r2SCAN+D3(BJ)-ATM gives wurtzite BeO (space group P63mc) a volume per atom of 6.8 Å³ per atom. In experiments on it, the volume is 6.90 Å³/atom (diffraction).

PBEsol gives orthorhombic Ga2Al2Sb3As (space group Pmm2) a lowest zone-center optical phonon frequency (negative if imaginary) of 48.55 1/cm.

LDA gives tetragonal Al2AsBi (space group I-42d) (remark: without LO-TO splitting) a top zone-centre optical mode of 360 1/cm.

DD-r2SCANH gives monoclinic SnPtO4 (space group P2/m) a computed electronic band gap of 1.59 eV.